{"compound": "FePt", "space_group": "Pm-3m", "method": "vdW-DF-cx", "remark": "not the ground state", "net moment [μB/atom]": 1.69, "lab value": "FePt (P4/mmm): saturation moment per atom 1.7 μB (magnetization)"}
{"compound": "Mn7Cr", "space_group": "I4/mmm", "method": "PBEsol+SOC", "remark": "doubtful", "net moment [μB/atom]": 1.04}
{"compound": "ScFeGe", "space_group": "I4/mmm", "system": "spins alternating (001) planes", "method": "r2SCAN", "remark": "doubtful: it relaxed to a cell whose proportions differ from the given one's by over 8%", "net moment [μB/atom]": 0.00}
{"compound": "Pd2CoSn", "space_group": "F-43m", "method": "PBEsol", "net moment [μB/atom]": 0.31}
{"compound": "TaFeNi2", "space_group": "P4/mmm", "method": "PBEsol", "net moment [μB/atom]": 0.20}
{"compound": "Mn4Co5", "space_group": "I4/mmm", "system": "+2.4% uniaxial strain along [100]", "method": "HSE06", "net moment [μB/atom]": 2.64}
{"compound": "Fe7Sn", "space_group": "I4/mmm", "system": "on the lattice of Fe7Ge", "method": "MS0", "net moment [μB/atom]": 2.22}
{"compound": "Zr4Co3NiSi4", "space_group": "I-42m", "system": "+1.5% biaxial strain in the (001) plane", "method": "PBEsol", "remark": "doubtful: the smearing may have much effect on the result", "net moment [μB/atom]": 0.21}
{"compound": "NaLiCuF6", "space_group": "P-31c", "method": "WC", "net moment [μB/atom]": 0.11}
{"compound": "Mn7Ga2O6", "space_group": "C2/m", "method": "r2SCAN", "net moment [μB/atom]": 1.86}
{"compound": "RuCoNi2", "space_group": "Imm2", "system": "-0.75% uniaxial strain along [001]", "method": "r2SCAN", "net moment [μB/atom]": 1.01}
{"compound": "Pt5NiZn4", "space_group": "P4/mmm", "method": "PBEsol", "net moment [μB/atom]": 0.09}
{"compound": "C5H10N2NiO8", "space_group": "P-1", "system": "at 2 GPa", "method": "r²SCAN+rVV10", "net moment [μB/atom]": 0.08}
{"compound": "MoCo3B2", "space_group": "P6/mmm", "system": "on the lattice of NbCo3B2", "method": "PBEsol", "remark": "doubtful", "net moment [μB/atom]": 0.00}
{"compound": "infinite-layer CaCoO2", "space_group": "P4/mmm", "system": "at 4 GPa", "method": "r2SCAN", "net moment [μB/atom]": 0.54}
{"compound": "VBSbO", "space_group": "P4/nmm", "system": "on the lattice of VBAsO", "method": "MS2", "net moment [μB/atom]": 0.58}
{"compound": "TaIrCo4", "space_group": "F-43m", "system": "+1.5% biaxial strain in the (001) plane", "method": "HISS", "net moment [μB/atom]": 1.27}
{"compound": "CdMoF6", "space_group": "R-3", "system": "+1.6% biaxial strain in the (0001) plane", "method": "r²SCAN+rVV10", "net moment [μB/atom]": 0.25}
{"compound": "W3CoNi4", "space_group": "P4/mmm", "method": "LDA", "net moment [μB/atom]": 0.28}
{"compound": "UMo4Al8", "space_group": "I4/mmm", "method": "r2SCAN", "remark": "doubtful: the cell isn't fully relaxed", "net moment [μB/atom]": 0.19}
{"compound": "TiMoReS6", "space_group": "P3m1", "system": "on the lattice of TiMoReSe6", "method": "PBEsol+SOC", "remark": "doubtful", "net moment [μB/atom]": 0.00}
{"compound": "FeCo3Al2", "space_group": "P4/mmm", "method": "MGGAC", "net moment [μB/atom]": 0.88}
{"compound": "Ni3Pd3AgBi", "space_group": "Amm2", "system": "spins ferromagnetic", "method": "SCAN+rVV10", "net moment [μB/atom]": 0.19}
{"compound": "beta-USi2", "space_group": "P6/mmm", "method": "LDA", "net moment [μB/atom]": 0.38}
{"compound": "Co2PtCu4", "space_group": "Imm2", "method": "HSE06", "net moment [μB/atom]": 0.67}
{"compound": "HfTiCoIn", "space_group": "P4mm", "system": "+1% uniaxial strain along [110]", "method": "SOGGA", "net moment [μB/atom]": 0.03}
{"compound": "EuPt4Ag", "space_group": "F-43m", "method": "r2SCAN", "remark": "not the ground state", "net moment [μB/atom]": 1.13}
{"compound": "antifluorite K2ReCl6", "space_group": "Fm-3m", "system": "-1.5% uniaxial strain along [001]", "method": "r2SCAN", "remark": "not the ground state", "net moment [μB/atom]": 0.33}
{"compound": "ScMnAu2", "space_group": "P4/mmm", "system": "on the lattice of ScMnPt2", "method": "LDA", "net moment [μB/atom]": 0.57}
{"compound": "layered LiCrO2", "space_group": "R-3m", "system": "spins ferromagnetic", "method": "PBE0", "net moment [μB/atom]": 0.75}
{"compound": "GdRu2GeSi", "space_group": "I4mm", "method": "MVS", "net moment [μB/atom]": 1.44}
{"compound": "Hf4CrN4", "space_group": "I4/m", "method": "HSE06", "net moment [μB/atom]": 0.20}